Simulation summary

With LDA, we obtain for SSe7Sn3Ti (space group Pm) (-1.6% biaxial strain in the (001) plane) a D(E) averaged from about 0.4 eV below to about 0.4 eV above EF of 0.306 states/eV per atom.

With HSE06, we obtain for B4Mg (space group Pnma) (+3.6% biaxial strain in the (001) plane) a first-shell Mg bond distance (max.) of 2.460 Å and a strain perpendicular to the (001) plane of -2.482 %.

Calculations on Hf4V5 (space group I4/mmm) with PET-OMat-S (machine-learned potential) yield a compression modulus of 112 GPa.

Calculations on C10F8N2 (space group P21/c) with r²SCAN+D3(BJ) (remark: doubtful) yield a directionally averaged hole effective mass (harmonic mean) of 2.738 m_e.

Calculations on OZn (space group P3m1) (-2.4% uniaxial strain along [11-20]) with r²SCAN yield a mean lateral strain ε_lat of 0.866 %.

Calculations on BC2Sc2W2 (space group P1) (-0.8% biaxial strain in the (001) plane) with HSE06 yield a D(E) averaged from about 0.4 eV below to about 0.4 eV above EF of 0.318 states/eV per atom, a strain energy of 2.281 meV per atom and an average of the two in-plane principal stresses (tension taken as positive) of -3.469 GPa.

Calculations on CoGe2V5 (space group P-4m2) with MACE-MPA-0 (machine-learned potential) yield an E_form of -0.31 eV atom⁻¹.

With HSE06, we obtain for Cu2SnTe3 (space group Imm2) (at 1 GPa) (remark: doubtful) a computed direct gap Eg,dir of 0.336 eV.

With r²SCAN, we obtain for HfLaNO2 (space group Pmma) (at 2.5 GPa) a computed direct gap Eg,dir of 1.707 eV. Measurements on HfLaNO2 (Pnma) at ambient pressure find a band gap of 3.35 eV.

Calculations on In2Te2ClBr (space group Cm) with HSE06+D3 yield an average In-site bond length (first coordination sphere) of 2.425 Å.

Calculations on CuZn2GaTe4 (space group I-42m) with rSCAN (remark: doubtful: it includes the strain energy of another functional's geometry) yield an E_form of -0.45 eV atom⁻¹.

Calculations on Hf4Si2AsS (space group P-6m2) with MACE-MPA-0 (machine-learned potential) yield a lowest zone-center optical phonon frequency (negative if imaginary) of 64.50 cm⁻¹.

With GAM, we obtain for Ge2MoTe4 (space group C2/m) an E_form of 0.15 eV atom⁻¹.

Calculations on L10 IrV (space group P4/mmm) with r²SCAN yield a D(E) averaged from about 0.2 eV below to about 0.2 eV above EF of 1.035 states/eV per atom, an average Fermi velocity of 4.559 10⁵ m/s, a Voigt–Reuss–Hill shear modulus of 130.1 GPa, a polycrystalline Young's modulus (Hill) of 340.6 GPa, a C11 of 527.1 GPa and a C12 of 136.9 GPa.

Calculations on C2Fe3Ga (space group P6_3/mmc) with PET-OMat-S (machine-learned potential) yield an E_form of 0.10 eV atom⁻¹.

Calculations on orthorhombic SnTi3 with PBEsol yield a computed band gap of 0.00 eV.

With AK13, we obtain for Ag2CoS4Sn (space group I-4) (-1% biaxial strain in the (001) plane) a magnetization M of 0.00 μB per atom.

Calculations on coloradoite (HgTe) with r²SCAN yield an E_form of -0.19 eV atom⁻¹. Experimentally, it has a formation enthalpy of -7.6 kcal/mol, or -0.165 eV/atom (298 K).

With PBEsol, we obtain for ZrTiPd2Si4 (space group Pm) (-0.75% biaxial strain in the (001) plane) a cell volume per atom of 15.2 Å³ per atom.

Calculations on Nb2SSeTe2 (space group P3m1) with r²SCAN+D3(BJ) yield a mass per unit volume of 6.410 g/cm^3, an avg. NN distance rNN of 2.618 Å, a unit-cell parameter a of 3.549 Å, a c lattice constant of 13.11 Å and a mean distance d_avg of the 6 nearest atoms from the Nb site of 2.666 Å.

With HSE06, we obtain for FeGe2Lu (space group Cmcm) (-3% biaxial strain in the (001) plane) a cell volume per atom of 16.9 Å³ per atom.

With PET-OMat-S (machine-learned potential), we obtain for CuHfIn (space group P-62m) (+0.5% biaxial strain in the (0001) plane) a cell volume per atom of 18.4 Å³ per atom.

Calculations on Al2FeIr2MnTi2 (space group P-4m2) with PBEsol yield a unit-cell parameter a of 4.204 Å, a c lattice constant of 5.931 Å, a mass per unit volume of 10.22 g/cm^3 and an avg. NN distance rNN of 2.570 Å.

Calculations on C2Cl4N3P (space group Cmcm) (at 0.5 GPa) with rVV10 yield a cell volume per atom of 18.4 Å³ per atom.